Calculated properties

Hg₂PbSSe₂ in P-3m1, No. 164 by r²SCAN+rVV10 -> V/N 24.0 Å^3/atom
B1 CdO, P = 8 GPa by PBE -> V/N 12.9 Å^3/atom [lab value: CdO (Fm-3m) at ambient pressure: volume = 12.95 Å³/atom (diffraction)]
TaVCSi in R3m, No. 160 by SevenNet-l3i5 (machine-learned potential) -> V/N 12.6 Å^3/atom
perovskite CrTlO₃ by PBE+U -> V/N 11.7 Å^3/atom
Sb₃O₇F in Cmmm, No. 65, +2% biaxial strain parallel to (010) by PET-OMat-S (machine-learned potential) -> V/N 12.9 Å^3/atom
Ba₂TiRuO₆ (barium titanium ruthenium oxide) in P4/mmm, No. 123, -2% biaxial strain parallel to (001) by PBEsol -> V/N 12.2 Å^3/atom
K₃TaNb₂O₉ (potassium tantalum niobium oxide) in Amm2, No. 38, +1.5% biaxial strain parallel to (100) by MACE-MPA-0 (machine-learned potential) -> V/N 13.8 Å^3/atom
Si₂N₂O in Cmc2₁, No. 36, -1.2% biaxial strain parallel to (010) by PBEsol -> V/N 11.8 Å^3/atom [lab value: unstrained Si2N2O (Cmc21): volume = 11.81 Å³/atom (diffraction)]
Li₂Cr₃NbO₈ (lithium chromium niobium oxide) in Cc, No. 9 by PBE+U -> V/N 10.6 Å^3/atom
CsH₂AsO₄ in P2₁/m, No. 11, +1% uniaxial strain parallel to [100] by PBE -> V/N 16.9 Å^3/atom [lab value: unstrained CsH2AsO4 (Fdd2): volume = 15.72 Å³/atom (diffraction)]
InGaO₃ (indium gallium oxide) in Cm, No. 8, +1% uniaxial strain parallel to [010] by PBE -> V/N 12.8 Å^3/atom [lab value: unstrained InGaO3 (P63/mmc): volume = 11.42 Å³/atom (diffraction)]
B2 RhY by PBEsol -> V/N 19.4 Å^3/atom [lab value: volume = 19.77 Å³/atom (diffraction)]
GeSiO₄ in I4₁md, No. 109 by LDA -> V/N 8.4 Å^3/atom
Ni₄HfZrSi₄ (nickel hafnium zirconium silicide) in Cmmm, No. 65 by MACE-MPA-0 (machine-learned potential) -> V/N 13.7 Å^3/atom
marcasite-type RuAs₂ by AM05 -> V/N 16.6 Å^3/atom [lab value: volume = 16.61 Å³/atom (diffraction)]
HfTa₂NbN₄ (hafnium tantalum niobium nitride) in P-6m2, No. 187 by PET-OMat-S (machine-learned potential) -> V/N 11.0 Å^3/atom